{"formula": "Fr₂BaPbF₆", "sg": "R3, No. 146", "xc": "HSE06 hybrid DFT", "formation enthalpy [eV/atom]": -2.97}
{"formula": "Na₂SnZrSe₄", "sg": "P2/m, No. 10", "xc": "HSE06 hybrid DFT", "calculated energy band gap [eV]": 0.21}
{"formula": "ZrGe", "sg": "P2₁/m, No. 11", "xc": "LAK", "average DOS within approximately ±0.4 eV of the Fermi level [states/eV per atom]": 0.352}
{"formula": "Na₂HgSiS₄", "sg": "I-42m, No. 121", "case": "keeping the Na₂HgSiSe₄ lattice", "xc": "HSE06 hybrid DFT", "remark": "without LO-TO splitting", "highest optical phonon frequency at Γ [cm⁻¹]": 476}
{"formula": "BaZrO₃", "sg": "I4/mcm, No. 140", "case": "+3% (001) biaxial strain", "xc": "rigid-ion Morse (force field)", "remark": "doubtful", "strain energy [meV per atom]": 30.97, "direction-averaged in-plane stress σ_ip (positive for tension) [GPa]": 10.34}
{"formula": "hexagonal Li3Sb", "sg": "P63/mmc", "xc": "B1WC", "calculated E_g^dir [eV]": 2.596, "experimental value": "Li3Sb (Fm-3m): smallest direct gap 3.1 eV (film, optical)"}
{"formula": "Sr2CaPd3Si6", "sg": "C2/m", "case": "on the lattice of Sr2CaNi3Si6", "xc": "SevenNet-0 (machine-learned potential)", "minimum optical phonon frequency ω_min at the Γ point (imaginary modes negative) [cm⁻¹]": 12.07}
{"formula": "Ga4P3N", "sg": "Cm", "xc": "DFT (PBEsol)", "longitudinal sound velocity v_l (polycrystalline) [km s⁻¹]": 6.080, "transverse sound velocity v_t of the polycrystalline aggregate [km s⁻¹]": 3.457, "elastic-constant Debye temperature T_D [K]": 439.1}
{"formula": "rhombohedral KNbO₃", "sg": "R3m, No. 160", "case": "+1% (0001) biaxial strain", "xc": "r2SCAN meta-GGA", "remark": "without LO-TO splitting", "highest optical phonon frequency at Γ [cm⁻¹]": 587, "experimental value": "unstrained KNbO3 (R3m): highest zone-centre phonon 600 cm⁻¹ (A1(TO) frequency)"}
{"formula": "BaSrBiF", "sg": "P4/nmm", "xc": "SCAN+rVV10", "calculated energy band gap [eV]": 0.98}
{"formula": "CaAs₂S₃O", "sg": "Cm, No. 8", "xc": "WC", "remark": "doubtful: it includes the strain energy of another functional's geometry", "formation enthalpy [eV/atom]": -0.88}
{"formula": "NaAcPb2S4", "sg": "I4/mmm", "xc": "r2SCAN meta-GGA", "harmonic average of the effective mass of holes over crystal directions [m_e]": 0.170}
{"formula": "TiRhAu", "sg": "C2/c, No. 15", "case": "keeping the TiRhCu lattice", "xc": "r²SCAN+SOC", "average DOS within approximately ±0.2 eV of the Fermi level [states/eV per atom]": 0.407}
{"formula": "ordered Ga₀.₂Al₀.₈As", "sg": "I-4, No. 82", "xc": "r2SCAN meta-GGA", "lattice parameter a [Å]": 8.975, "c-axis length [Å]": 5.676, "calculated density [g/cm³]": 4.011, "⟨d_NN⟩ [Å]": 2.457}
{"formula": "Pt₃Zn", "sg": "P4/mmm, No. 123", "xc": "BEEF-vdW", "formation enthalpy [eV/atom]": -0.27}
{"formula": "GaSb", "sg": "P4₂/mnm, No. 136", "xc": "HISS", "calculated E_g^dir [eV]": 1.260, "experimental value": "GaSb (F-43m): band gap 0.8 eV (80 K, optical absorption edge)"}